When ordered Na1.5Li0.5ZrSe3 (space group C2/m) is calculated with GGA-PBEsol, the εs is 36.7.

When CaMgSi2N4 (space group I-4) is calculated with GGA-PBEsol, the εs is 12.3.

We ran GGA-PBEsol on VBiO5 (vanadium bismuth oxide) (space group C2/c) (+0.75% biaxial strain in the (001) plane) (remark: doubtful) and found that its εs is 14.2.

When BaAg2SiSe2S2 (space group Fmm2) is calculated with GGA-PBEsol (remark: doubtful), the εs is 11.8.

We ran r²SCAN on CdZn7Se2Te6 (space group Pmm2) (-0.8% biaxial strain in the (010) plane) and found that its εs is 10.5.

We ran GGA-PBEsol on LiYSSe (space group R3m) and found that its εs is 18.0.

When Hf2Pt2AlSb (space group I-42d) is calculated with GGA-PBEsol (remark: doubtful), the εs is 20.8.

When PbCl2 (lead chloride) (space group P2_1/m) is calculated with GGA-PBEsol, the εs is 17.8. In the lab, PbCl2 (C23, Pnma) shows a static permittivity of 33.5 (at 5 MHz).

When Li3Tl2Br5 (space group C2/m) is calculated with r²SCAN, the εs is 15.2.

We ran r²SCAN on ordered Cd0.25Zn0.75S0.5Se0.5 (space group Cmm2) and found that its εs is 9.3.

We ran r²SCAN on Ti2Rh2BiAs (space group P-4m2) (remark: doubtful) and found that its εs is 27.7.

We ran N12 on ordered BeSiP1.5As0.5 (space group C2) (remark: doubtful) and found that its εs is 10.2.

When rhombohedral LaAlO3 is calculated with r2SCAN+D3(BJ)-ATM, the εs is 26.2. In the lab, it shows a static permittivity of 23 (perovskite).

We ran r2SCAN+D4 on ordered Ba0.8Sr0.2O (space group I4/m) and found that its εs is 48.9.

We ran r2SCAN+D4 on BaHBr2 (space group P2/m) and found that its εs is 7.8.

We ran r²SCAN on Rb5NaSOTe (space group P4mm) and found that its εs is 7.7.

When KGaSnS4 (potassium gallium tin sulfide) (space group I-4) (+1.5% biaxial strain in the (001) plane, other dimensions held) is calculated with r²SCAN, the εs is 7.6.

When CsPb2F5 (cesium lead fluoride) (space group I4/mmm) (-0.8% uniaxial strain along [100]) is calculated with GGA-PBEsol, the εs is 17.2.

We ran r²SCAN on LiZn2GaS4 (lithium zinc gallium sulfide) (space group I-42m) (at 10 GPa) and found that its εs is 7.2.

We ran GGA-PBEsol on Rb2HfF4Cl2 (space group C2/m) and found that its εs is 7.5.

When ordered YTa0.5Nb0.5O4 (space group C2) is calculated with GGA-PBEsol, the εs is 19.8.

When Sr2LaTaO6 (space group R-3) is calculated with GGA-PBEsol, the εs is 42.3. In the lab, Sr(La0.5Ta0.5)O3 (alloy, P21/c) shows a static permittivity of 27.1 (ceramic, at 8.4 GHz).

We ran LDA on B2 KH and found that its εs is 9.4.

We ran GGA-PBEsol on Cs2TeO4 (space group I-42m) and found that its εs is 4.5.

When K2SnCd2Te4 (potassium tin cadmium telluride) (space group C2/m) is calculated with GGA-PBEsol, the εs is 24.9.

When CuBC4N4 (space group P-43m) (-0.8% biaxial strain in the (001) plane) is calculated with r2SCAN+D4, the εs is 3.3.

We ran r²SCAN on Pb2O3 (space group P21/c) and found that its εs is 26.0. When Pb2O3 (P21/c) is measured, the static permittivity is 15 (powder, 300 K, dielectric measurement).

We ran r²SCAN on ordered AlP0.2As0.2Sb0.6 (space group Imm2) (at 2 GPa) (remark: doubtful) and found that its εs is 10.9.

When moganite (SiO2) (+0.5% biaxial strain in the (010) plane) is calculated with GGA-PBEsol, the εs is 4.5. When unstrained SiO2 (phase not stated) is measured, the static permittivity is 3.9.

We ran GGA-PBEsol on Ba2AgP (barium silver phosphide) (space group R-3m) (remark: doubtful) and found that its εs is 18.3.

We ran r2SCAN+D3(BJ)-ATM on ordered ZnS0.25Se0.5Te0.25 (space group Pmm2) and found that its εs is 9.6.

When ZnSiO3 ilmenite (at 2.5 GPa) is calculated with r²SCAN, the εs is 12.0.